First-principles data

| crystal | symmetry | system | theory | remark | atomic volume [A^3/atom] | lab value |
|---|---|---|---|---|---|---|
| ordered RhAl1.5In1.5 | Pmc21, No. 26 | 6 GPa | r2SCAN | - | 17.4 | - |
| Ag2AuS2 | C2/m, No. 12 | - | PBEsol | - | 20.6 | - |
| SnPdCuAg | Pmmm, No. 47 | - | PET-OMat-S (machine-learned potential) | - | 16.7 | - |
| R-niobia | C2/m, No. 12 | biaxial ε_∥ = +2%, (010) plane | PBEsol | - | 14.2 | unstrained Nb2O5 (C2/m): volume 14.64 Å³/atom (diffraction) |
| ScTaPd6 | P4/mmm | - | PET-OMat-S (machine-learned potential) | - | 15.8 | - |
| MoWC | Pca21, No. 29 | +0.8% uniaxial strain parallel to [001] | PBEsol | - | 12.3 | - |
| HgRbNO3Cl2 | P63/mmc, No. 194 | - | SG4 | doubtful: it relaxed to a cell whose proportions differ from the given one's by over 8% | 22.0 | - |
| Pb4CdSe5 | R-3m | - | HSE06 | - | 27.9 | - |
| GaIn2Sc4N7 | I4mm, No. 107 | - | r2SCAN | - | 11.6 | - |
| Cr2TiB4 | Immm, No. 71 | - | PBEsol | - | 8.2 | - |
| SnPt6Cr | P4/mmm, No. 123 | - | PET-OMat-S (machine-learned potential) | - | 15.9 | - |
| gallium orthophosphate | P6222, No. 180 | - | HSE06 | - | 15.1 | GaPO4 (P3121): volume 12.60 Å³/atom (173 K, diffraction) |
| SrAu5 | P6/mmm | - | SCAN+rVV10 | - | 20.6 | volume 21.10 Å³/atom (diffraction) |
| trilithium tantalate | P-421m, No. 113 | - | SCAN+rVV10 | - | 9.4 | Li3TaO4 (C2/c): volume 9.43 Å³/atom (293 K, diffraction) |
| Sn6CoPd | R-3, No. 148 | - | HSE06 | - | 23.5 | - |
| dicobalt nitride | Pnnm, No. 58 | - | PBEsol | - | 8.8 | volume 9.52 Å³/atom (diffraction) |
| tantalum monophosphide | I41md, No. 109 | +1.6% uniaxial strain parallel to [110] | OFR2 | - | 15.8 | - |
| Cu3CaSi2 | P6/mmm, No. 191 | - | PBEsol | - | 14.8 | - |
| C3H7PO2 | P-1 | at 2 GPa | HSE06+D3 | - | 9.0 | - |
| SnHgSeTe | P4/mmm, No. 123 | - | LDA | - | 26.3 | - |
| Ru3Mo2 | P3m1, No. 156 | +0.75% uniaxial strain parallel to [0001] | PET-OMAD-S (machine-learned potential) | - | 14.2 | - |
| CuIrO4 | Cmmm, No. 65 | - | N12 | doubtful | 10.3 | - |
| NbGaBa2O6 | Fm-3m, No. 225 | - | r2SCAN | - | 13.1 | - |
| Sb4Se3 | R-3m | - | rev-vdW-DF2 | - | 28.3 | - |
| C5H3I2N | Fmm2, No. 42 | - | HSE06+D3(BJ) | - | 15.8 | volume 16.30 Å³/atom (148 K, diffraction) |
| ordered In0.25Al0.75P0.5Sb0.5 | Cmm2, No. 35 | - | PBEsol | - | 25.7 | - |
| CoReS4 | Cmmm | - | r2SCAN | - | 16.7 | - |
| ordered RuPSe0.5S0.5 | P21, No. 4 | - | r2SCAN | - | 15.7 | - |
| ordered PbCdS0.5Te1.5 | C2/m, No. 12 | - | PBEsol | - | 27.9 | - |
| AuTa4C2As | P-6m2, No. 187 | biaxial ε_∥ = -1.6%, (0001) plane | PBEsol | - | 14.1 | - |
| C12H12Br4CuN2 | P-1, No. 2 | biaxial ε_∥ = -0.8%, (100) plane | rVV10 | - | 12.2 | unstrained C12H12Br4CuN2 (P-1): volume 12.62 Å³/atom (120 K, diffraction) |
| Pt2TiS6 | R-3, No. 148 | 6 GPa | rev-vdW-DF2 | - | 17.0 | - |